DFT results

ceria (CeO2) (space group Fm-3m), +2% biaxial strain in the (111) plane; PBEsol; lowest q = 0 optical phonon frequency ν_opt (minus sign if imaginary) 258.1 cm-1; average ε∞ 7.849; static refractive index n(0) averaged over directions 2.802; birefringence n∥ − n⊥ relative to the optic axis 0.090 [experimental value: unstrained CeO2 (Fm-3m): electronic permittivity = 5.31 (single crystal, transmissivity and reflectivity); unstrained CeO2 (cubic, Fm-3m): refractive index = 2.2 (at 5000 nm)]
WMoS2Se2 (space group P3m1); GFN1-xTB (tight binding); atomic volume 18.1 Å3/atom
In2ScAlO6 (space group Cm), -1% uniaxial strain along [100]; PBE (remark: doubtful); reciprocal of the direction-averaged inverse hole effective mass 2.977 m_e
AuInO2 (space group R-3m), on the lattice of AgInO2; PBEsol; B0 133 GPa